DFT results

compound & space group & case & functional & remark & calculated band gap [eV] & lab value \\
\hline
CaMg2Sb2 & P-3m1 & -1.2% biaxial strain in the (10-10) plane & LDA & - & 0.6 & - \\
Mg$_{2}$ZnO$_{3}$ & I4/mmm & biaxially strained by -0.8% in the (001) plane & LDA & - & 2.4 & - \\
YGdO$_{3}$ & P3m1 & - & HSE03 & doubtful: the k-points may have missed a band edge, or a crossing of bands & 5.5 & - \\
KYHf2Te6 & Amm2 & - & WC & - & 0.0 & - \\
GeSe & - & isolated sheet, fixed GeS cell & revPBE & - & 0.6 & - \\
wurtzite MgO & P6$_{3}$mc & biaxially strained by +1% in the (11$\bar{2}$0) plane & GW (G₀W₀@PBE) & - & 5.6 & unstrained MgO (rock salt, Fm-3m): band gap 7.83 eV \\
P2O3 & Fd-3m & - & HSE06@PBE & - & 5.5 & - \\
GaS & P$\bar{6}$m2 & - & LDA (VWN) & - & 1.3 & GaS (P63/mmc): band gap 2.5 eV \\
IrPt & Pm$\bar{3}$m & - & vdW-DF-cx & - & 0.0 & - \\
Zr$_{2}$TiVSi$_{4}$ & Pmm2 & at 3 GPa & LAK & - & 0.0 & - \\
SnSi5 & P3m1 & +1% biaxial strain in the (0001) plane & GW (G₀W₀@PBE) & - & 0.6 & - \\
ordered W$_{0.75}$Mo$_{0.25}$S$_{2}$ & Imm2 & biaxially strained by -1% in the (010) plane & PBE & - & 0.9 & W0.75Mo0.25S2 (alloy, P63/mmc): band gap 2.27 eV (1 layer, 300 K, scanning tunnelling spectroscopy) \\
zircon-type HfSiO$_{4}$ & - & - & PBE0 & - & 8.0 & HfSiO4 (amorphous): band gap 6.0 eV \\
GeSi5N8 & Pm & -1.6% biaxial strain in the (001) plane & HSE06@PBE & - & 5.7 & - \\
ordered WS$_{1.5}$Se$_{0.5}$ & Pmm2 & +2% strain along [001], no Poisson relaxation & optB86b-vdW & - & 0.8 & - \\
ordered Sc$_{0.25}$In$_{0.75}$N & Pm$\bar{3}$m & -4.5% (001) biaxial strain, out-of-plane dimension fixed & PBEsol & - & 0.7 & - \\
B1 LiBr & - & strained +5.4% in shear between [001] and [110] & PBEsol & - & 4.8 & unstrained LiBr (rock salt, Fm-3m): band gap 7.6 eV (mostly low-temperature values) \\
Ga3Al2N5 & I-4m2 & - & LAK & - & 3.2 & Al0.4Ga0.6N (alloy, wurtzite, P63mc): band gap 4.22 eV (film, 295 K, optical transmission) \\
KFeCl$_{4}$ & P2$_{1}$/c & collinear AFM, moments changing sign from one (010) plane to the next & PBE0 & - & 4.4 & - \\
TaWS2Se2 & P3m1 & - & LDA (VWN) & - & 0.0 & - \\
SnGe$_{3}$Si$_{2}$N$_{8}$ & Pm & - & PW91 & - & 2.0 & - \\
AgAlSSe & Cc & biaxially strained by -1.5% in the (010) plane & HSE06@PBE & - & 2.6 & - \\
Y3Ga4N7 & C2/m & - & mBJ & - & 2.6 & - \\
PtNi$_{3}$SiGe$_{3}$ & Pm & - & r2SCAN & - & 0.0 & - \\
PbSi$_{4}$C$_{7}$ & P$\bar{6}$ & - & GFN1-xTB (tight binding) & - & 0.6 & - \\
ordered Ge$_{1.5}$Si$_{1.5}$N$_{4}$ & R3 & - & HSE06@PBE & - & 4.6 & - \\
LiTa$_{2}$O$_{5}$ & Pnma & - & HSEsol & doubtful: a missing or small moment may come from starting with too little spin, or none & 0.0 & - \\
ordered Hf$_{0.25}$Zr$_{0.75}$O$_{2}$ & P$\bar{4}$m2 & under uniaxial strain of +1.6% in the [110] direction & HSE06@PBE & - & 6.0 & - \\
In$_{2}$GaAl$_{3}$N$_{6}$ & P31m & under uniaxial strain of +2.4% in the [0001] direction & RPBE & - & 1.4 & - \\
ScInO3 & R32 & +2% biaxial strain in the (0001) plane & mBJ & - & 4.6 & - \\
Zr$_{2}$TiPdSi$_{4}$ & Pm & biaxially strained by -2.4% in the (010) plane & PBE & - & 0.0 & - \\
YSc$_{2}$In$_{2}$N$_{5}$ & R$\bar{3}$m & biaxially strained by -1% in the (11$\bar{2}$0) plane & PBEsol & - & 1.3 & - \\